- Mg3N2 in P63/mmc: mBJ theoretical minimum vertical band gap 2.641 eV [lab value: Mg3N2 (Ia-3): band gap 2.8 eV]